First-principles data

With linear response in PBEsol, we obtain for Rh3Sc [Pm-3m] an electron-phonon coupling parameter λel-ph of 0.42.

With linear response in PBEsol, we obtain for Ga2Li3 [R-3m] an electron-phonon coupling parameter λel-ph of 0.34.

Calculations on Ag2Ba3 [I4/mmm] with linear response in PBEsol yield an electron-phonon coupling parameter λel-ph of 0.52.

With linear response in PBEsol, we obtain for PdTl2 [I4/mcm] an electron-phonon coupling parameter λel-ph of 0.55.

With linear response in PBEsol, we obtain for Ba2CdLi [Fm-3m] an electron-phonon coupling parameter λel-ph of 0.52.

Experimentally, NbC (Fm-3m) has an electron–phonon coupling constant of 0.6 (rock salt, powder, by McMillan's formula, specific heat and Tc with McMillan formula). Calculations on rock-salt niobium carbide [Fm-3m] with linear response in PBEsol yield an electron-phonon coupling parameter λel-ph of 0.79.

Calculations on CIrY [P213] with linear response in PBEsol yield an electron-phonon coupling parameter λel-ph of 0.50.

With linear response in PBEsol, we obtain for AcH2 (actinium dihydride) [Fm-3m] an electron-phonon coupling parameter λel-ph of 0.21.

With linear response in PBEsol, we obtain for OsRhTi2 [Fm-3m] an electron-phonon coupling parameter λel-ph of 0.65.

Calculations on AsBaCu [P63/mmc] with linear response in PBEsol yield an electron-phonon coupling parameter λel-ph of 0.12.

Calculations on BeSc2Tc [Fm-3m] with linear response in PBEsol yield an electron-phonon coupling parameter λel-ph of 0.58.

With linear response in PBEsol, we obtain for In3Ti [I4/mmm] an electron-phonon coupling parameter λel-ph of 0.19.

With linear response in PBEsol, we obtain for I2O2Re [I4/mmm] an electron-phonon coupling parameter λel-ph of 0.82.

With linear response in PBEsol, we obtain for NTi2Zn MAX phase an electron-phonon coupling parameter λel-ph of 0.41.

Calculations on BaCd2 [Imma] with linear response in PBEsol yield an electron-phonon coupling parameter λel-ph of 0.40.

With linear response in PBEsol, we obtain for La4Th [R-3m] an electron-phonon coupling parameter λel-ph of 1.86.